Crystal	Space group	Case	observed	Theory	Calculated energy band gap [eV]
CdSnAs2	P-4m2	-1.2% biaxial strain in the (001) plane	unstrained CdSnAs2 (I-42d): band gap 0.26 eV	hybrid DFT (HSE06)	0.00
As2Ga3In2P3	R3m	ε_biax = +1.5% in the (11-20) plane, all other strains zero	-	hybrid DFT (HSE06)	0.69
BaWS4	I41/a	-	-	DFT-PBEsol	1.40
L12-ordered Au3Cu	-	-	band gap 0 eV (ordered L1_2, metallic, no gap)	MS2	0.00
Ba2RuSe6Sr	I4/m	-	-	PBEsol+DMFT	0.00
Ge2MgO6Ru	C2/m	lattice fixed to that of MgRuPb2O6	-	hybrid DFT (HSE06)	0.00
ScGaZnO4	R3m	+1.5% biaxial strain in the (0001) plane	-	DFT-PBEsol	2.43
Al4CuIr2	R-3m	-	-	HISS	0.00